DFT results

Task: estimate the r2SCAN+SOC result for ditungsten nitride (W₂N) [P6₃/mmc, hexagonal] (+3% biaxial strain in the (10-10) plane).
Answer: calculated energy band gap 0.0 eV

Q: What does PBEsol give for NbNS [P21/c]?
A: The calculated energy band gap is 0.0 eV.

Task: estimate the MS2 result for RbYSeTe [R3m].
Answer: calculated energy band gap 1.7 eV

Task: estimate the HSE06 result for CaAuF₅ [P1̄, triclinic].
Answer: calculated energy band gap 4.5 eV

Task: estimate the PBEsol result for SrMg₆InGa [P4mm, tetragonal].
Answer: calculated energy band gap 0.0 eV

Task: estimate the GAM result for CsLiI2 [P4/nmm] (-3% uniaxial strain along [001]).
Answer: calculated energy band gap 3.3 eV

Q: What does optB88-vdW give for Pd₃Cd₂ [I4/mmm, tetragonal]?
A: The calculated energy band gap is 0.0 eV.

Task: estimate the HSE06 result for ordered Zn₀.₂₅Hg₀.₇₅Te [R3m, rhombohedral].
Answer: calculated energy band gap 0.3 eV

Task: estimate the HSE06 result for Hf₂WN [Immm, orthorhombic].
Answer: calculated energy band gap 0.0 eV

Task: estimate the mTASK result for Ba₂LaTaO₆ [C2/m, monoclinic].
Answer: calculated energy band gap 5.1 eV

Task: estimate the HSEsol result for HfZrInAl [P4mm, tetragonal].
Answer: calculated energy band gap 0.0 eV

Q: What does PBEsol+U give for manganese(II) metasilicate (MnSiO₃) [R3̄, rhombohedral] (-0.8% biaxial strain in the (0001) plane)?
A: The calculated energy band gap is 3.9 eV.

Q: What does HSE06 give for TiTaWMo [Cmm2]?
A: The calculated energy band gap is 0.0 eV.

Q: What does AM05 give for Sr₂AuSb [Amm2, orthorhombic]?
A: The calculated energy band gap is 0.0 eV.

Q: What does WC give for NiAl₂ [Fm3̄m, cubic]?
A: The calculated energy band gap is 0.0 eV.

Q: What does HSE06 give for chalcopyrite magnesium silicon arsenide (at 2 GPa)?
A: The calculated energy band gap is 1.7 eV.
In the lab, MgSiAs2 (I-42d) at ambient pressure shows an optical gap of 1.83 eV (at an unstated temperature).

Task: estimate the HSE06 result for CdZnGeSe₄ [I4̄, tetragonal] (-1.2% uniaxial strain along [100]).
Answer: calculated energy band gap 1.8 eV

Task: estimate the HISS result for Al₂B₃N₄As [Imm2, orthorhombic] (on the lattice of Al2B3N4P).
Answer: calculated energy band gap 1.5 eV

Task: estimate the HSE06 result for MgCN2 [R-3m] (+1% uniaxial strain along [0001]).
Answer: calculated energy band gap 4.9 eV

Q: What does r2SCAN give for ordered Rb₀.₇₅K₀.₂₅I [Cmmm, orthorhombic] (-1% biaxial strain in the (001) plane)?
A: The calculated energy band gap is 4.5 eV.

Task: estimate the WC result for HgZn₅Te₆ [P3m1, trigonal].
Answer: calculated energy band gap 0.5 eV

Q: What does HSE06 give for AgCNS [R3m, rhombohedral] (+1.5% uniaxial strain along [1-100])?
A: The calculated energy band gap is 3.4 eV.
In experiments on AgCNS (C2/c), the band gap is 3.4 eV (powder, nanostructure, diffuse reflectance).

Q: What does HSE12s give for Sc3CoAl3Sn2 [P-62m] (on the lattice of Sc3CoAl3Ge2)?
A: The calculated energy band gap is 0.0 eV.

Q: What does HSE06 give for FrLuTe₂ [P6₃/mmc, hexagonal]?
A: The calculated energy band gap is 2.1 eV.

Q: What does PBEsol0 give for MgAu₂S₄ [I4₁/a, tetragonal]?
A: The calculated energy band gap is 2.2 eV.

Q: What does B1WC give for zinc-blende ZnSe?
A: The calculated energy band gap is 2.2 eV.
As measured, it has a band gap of 2.58 eV (298 K, direct).

Q: What does HSE06 give for YBO3 [P21/m] (on the lattice of LaBO3)?
A: The calculated energy band gap is 5.8 eV.

Q: What does HSE06 give for Cu2HgBr2I2 [P1]?
A: The calculated energy band gap is 1.8 eV.

Q: What does HSE06 give for Cd₂Zr₂Zn [I4/mmm, tetragonal] (on the lattice of Mg2Zr2Zn)?
A: The calculated energy band gap is 0.0 eV.

Q: What does HISS+SOC give for NbMoSe₃Te [P3m1, trigonal] (-3% biaxial strain in the (0001) plane)?
A: The calculated energy band gap is 0.0 eV.

Task: estimate the HISS result for MgPb₂SnS₄ [P2/m, monoclinic] (+2.4% uniaxial strain along [100]).
Answer: calculated energy band gap 0.2 eV

Q: What does PBEsol+DMFT give for HfTi₂N₂ [Immm, orthorhombic] (at 10 GPa)?
A: The calculated energy band gap is 0.0 eV.